C8H12N2O6 in P21/c; HSE06 hybrid DFT; theoretical least direct gap: 4.04 eV; theoretical band gap with spin-orbit coupling: 4.04 eV
Tl2PaI2Br4 in C2/m; r2SCAN+rVV10; theoretical least direct gap: 1.11 eV; theoretical band gap with spin-orbit coupling: 0.92 eV
C10H14B2Cl4N2O4Pd in P-1; r2SCAN+rVV10; theoretical least direct gap: 2.07 eV
Na2Tl2OBr2 in I4/mmm; HSE06 hybrid DFT; theoretical least direct gap: 3.21 eV; theoretical band gap with spin-orbit coupling: 2.97 eV; theoretical least direct gap with spin-orbit coupling: 3.01 eV
Mg3CdTe4 in P-4m2; HSE06 hybrid DFT; theoretical least direct gap: 2.77 eV; theoretical band gap with spin-orbit coupling: 2.49 eV; theoretical least direct gap with spin-orbit coupling: 2.49 eV [lab value: Mg3CdTe4 (alloy, F-43m): band gap 2.8 eV (film)]
Rb2TlVSe4 in I-42m; HSE06 hybrid DFT; theoretical least direct gap: 2.32 eV; theoretical band gap with spin-orbit coupling: 2.21 eV; theoretical least direct gap with spin-orbit coupling: 2.28 eV
CuNiF4 in P21/c; r2SCAN+U; theoretical least direct gap: 2.82 eV
C2H4CdIN5 in P21/c; HSE06 hybrid DFT; theoretical least direct gap: 4.64 eV; theoretical band gap with spin-orbit coupling: 4.52 eV; theoretical least direct gap with spin-orbit coupling: 4.61 eV